First-principles data

| Formula | Symmetry | Functional | Result | expt. |
|---|---|---|---|---|
| GaTlNaRbF$_{6}$ | No. 216 | r2SCAN meta-GGA | electronic permittivity 2.49; lowest optical vibration at Γ 60 cm⁻¹; highest vibration at Γ, with the longitudinal shift 527 cm⁻¹ | - |
| CdHg$_{8}$PbTl$_{2}$Rb$_{4}$S$_{16}$ | No. 22 | r2SCAN meta-GGA | electronic permittivity 5.75 | - |
| wolframite indium tantalate | - | r2SCAN meta-GGA | electronic permittivity 4.49; lowest optical vibration at Γ 108 cm⁻¹; highest vibration at Γ, with the longitudinal shift 820 cm⁻¹ | - |
| calcite-type gallium borate | - | HSE06 hybrid DFT | electronic permittivity 3.36; lowest optical vibration at Γ 220 cm⁻¹; highest vibration at Γ, with the longitudinal shift 1444 cm⁻¹ | - |
| NdGaO$_{3}$ (NGO) | No. 62 | r2SCAN meta-GGA | electronic permittivity 4.46; lowest optical vibration at Γ 95 cm⁻¹; highest vibration at Γ, with the longitudinal shift 687 cm⁻¹ | electronic permittivity 4.26 (along c, polarized infrared reflectance) |
| HfSc$_{2}$Au$_{2}$Ba$_{4}$O$_{8}$ | No. 139 | r2SCAN meta-GGA | electronic permittivity 5.70; lowest optical vibration at Γ -14 cm⁻¹; highest vibration at Γ, with the longitudinal shift 761 cm⁻¹ | - |
| Sr7ZnMn16F48 | P31m | HSE06 hybrid DFT | electronic permittivity 2.08 | - |
| Zr(TeO3)2 | P41212 | r2SCAN meta-GGA | electronic permittivity 4.15; lowest optical vibration at Γ 28 cm⁻¹; highest vibration at Γ, with the longitudinal shift 872 cm⁻¹ | - |
| HfGeO$_{4}$ (hafnium germanate) | No. 109 | r2SCAN meta-GGA | electronic permittivity 4.37; lowest optical vibration at Γ 69 cm⁻¹; highest vibration at Γ, with the longitudinal shift 846 cm⁻¹ | - |
| AlMgLuO$_{4}$ | No. 62 | HSE06 hybrid DFT | electronic permittivity 3.53; lowest optical vibration at Γ 77 cm⁻¹; highest vibration at Γ, with the longitudinal shift 837 cm⁻¹ | - |
| Th$_{2}$Ga$_{2}$O$_{7}$ | No. 227 | r2SCAN meta-GGA | electronic permittivity 4.48; lowest optical vibration at Γ 22 cm⁻¹; highest vibration at Γ, with the longitudinal shift 604 cm⁻¹ | - |
| cubic lutetium pyrogermanate | - | HSE06 hybrid DFT | electronic permittivity 3.90; lowest optical vibration at Γ 50 cm⁻¹; highest vibration at Γ, with the longitudinal shift 790 cm⁻¹ | - |
| Tm$_{2}$Hf$_{2}$O$_{7}$ (thulium hafnate) | No. 40 | HSE06 hybrid DFT | electronic permittivity 3.96; lowest optical vibration at Γ 58 cm⁻¹; highest vibration at Γ, with the longitudinal shift 833 cm⁻¹ | - |
| MoGaO$_{3}$ | No. 15 | HSE06, on the structure from r2SCAN+U | electronic permittivity 4.12 | - |
| Ca2LaGa3HfSi2O14 | C2 | HSE06 hybrid DFT | electronic permittivity 3.18; lowest optical vibration at Γ 51 cm⁻¹; highest vibration at Γ, with the longitudinal shift 1036 cm⁻¹ | - |
| Ca$_{2}$Ta$_{2}$O$_{7}$ (calcium pyrotantalate) | No. 227 | r2SCAN meta-GGA | electronic permittivity 4.48; lowest optical vibration at Γ 53 cm⁻¹; highest vibration at Γ, with the longitudinal shift 910 cm⁻¹ | - |
| HfB2O5 | P21/c | r2SCAN meta-GGA | electronic permittivity 3.78; lowest optical vibration at Γ 114 cm⁻¹; highest vibration at Γ, with the longitudinal shift 1314 cm⁻¹ | - |
| LaTaO$_{4}$ (lanthanum tantalate) | No. 4 | r2SCAN meta-GGA | electronic permittivity 4.71; lowest optical vibration at Γ 50 cm⁻¹; highest vibration at Γ, with the longitudinal shift 885 cm⁻¹; mean frequency of the polar vibrations 109 cm⁻¹ | LaTaO4 (monoclinic P21/c): electronic permittivity 4.63 (ceramic, 300 K, infrared reflectivity fit) |
| SrNa$_{2}$O$_{2}$ | No. 164 | r2SCAN meta-GGA | electronic permittivity 3.10; lowest optical vibration at Γ 138 cm⁻¹; highest vibration at Γ, with the longitudinal shift 477 cm⁻¹ | - |
| MgBi$_{2}$O$_{4}$ | No. 135 | r2SCAN meta-GGA | electronic permittivity 4.59; lowest optical vibration at Γ 29 cm⁻¹; highest vibration at Γ, with the longitudinal shift 703 cm⁻¹ | - |
| CaTa2O6 | Pnma | HSE06 hybrid DFT | electronic permittivity 4.24; lowest optical vibration at Γ 48 cm⁻¹; highest vibration at Γ, with the longitudinal shift 922 cm⁻¹ | - |
| TaErCa$_{2}$O$_{6}$ | No. 146 | r2SCAN meta-GGA | electronic permittivity 3.95; lowest optical vibration at Γ 154 cm⁻¹; highest vibration at Γ, with the longitudinal shift 794 cm⁻¹ | - |
| Th$_{7}$CeO$_{16}$ | No. 225 | r2SCAN meta-GGA | electronic permittivity 4.83; lowest optical vibration at Γ 93 cm⁻¹; highest vibration at Γ, with the longitudinal shift 596 cm⁻¹ | - |
| TiRb$_{4}$O$_{4}$ | No. 2 | r2SCANh | electronic permittivity 2.73; lowest optical vibration at Γ 42 cm⁻¹; highest vibration at Γ, with the longitudinal shift 749 cm⁻¹ | - |
| SnAl$_{6}$Pb$_{2}$Si$_{6}$O$_{24}$ | No. 147 | r2SCAN meta-GGA | electronic permittivity 2.92; lowest optical vibration at Γ 46 cm⁻¹; highest vibration at Γ, with the longitudinal shift 1267 cm⁻¹ | - |
| HfGa$_{3}$YCa$_{2}$Si$_{2}$O$_{14}$ | No. 5 | HSE06 hybrid DFT | electronic permittivity 3.16; lowest optical vibration at Γ 68 cm⁻¹; highest vibration at Γ, with the longitudinal shift 1042 cm⁻¹ | - |
| GaScO$_{3}$ | No. 62 | r2SCAN meta-GGA | electronic permittivity 4.50; lowest optical vibration at Γ 98 cm⁻¹; highest vibration at Γ, with the longitudinal shift 743 cm⁻¹ | - |
| Ca4ZnO5 | I4 | r2SCANh | electronic permittivity 3.60; lowest optical vibration at Γ 106 cm⁻¹; highest vibration at Γ, with the longitudinal shift 590 cm⁻¹ | - |
| M'-yttrium tantalate | - | HSE06 hybrid DFT | electronic permittivity 4.07; lowest optical vibration at Γ 116 cm⁻¹; highest vibration at Γ, with the longitudinal shift 843 cm⁻¹ | - |
| TaMgCa$_{2}$O$_{5}$F | No. 7 | r2SCAN meta-GGA | electronic permittivity 3.49; lowest optical vibration at Γ 88 cm⁻¹; highest vibration at Γ, with the longitudinal shift 837 cm⁻¹ | - |
| BaTa$_{2}$O$_{6}$ (barium metatantalate) | No. 193 | r2SCAN meta-GGA | electronic permittivity 3.70; lowest optical vibration at Γ 19 cm⁻¹; highest vibration at Γ, with the longitudinal shift 774 cm⁻¹ | - |
| PaYO$_{4}$ | No. 141 | r2SCAN meta-GGA | electronic permittivity 5.01; lowest optical vibration at Γ 137 cm⁻¹; highest vibration at Γ, with the longitudinal shift 664 cm⁻¹ | - |